SrAg4Sb2 in R-3m, +3% [11-20] uniaxial strain by DFT (r2SCAN) => cell parameter along the c axis 25.23 Å, mass per unit volume 7.611 g/cm^3, mean nearest-neighbour distance 2.905 Å, smallest first-neighbour distance of strontium 3.372 Å, longest Sr–X distance (X = first-shell neighbor) 3.847 Å, strain averaged over the two transverse directions -1.013 % [experimental value: unstrained SrAg4Sb2 (R-3m): a = 4.74, c = 25.029 Å (295 K, diffraction)]
BaSrCdBr6 in Imm2 by DFT-PBEsol => effective mass of electrons 0.45 mₑ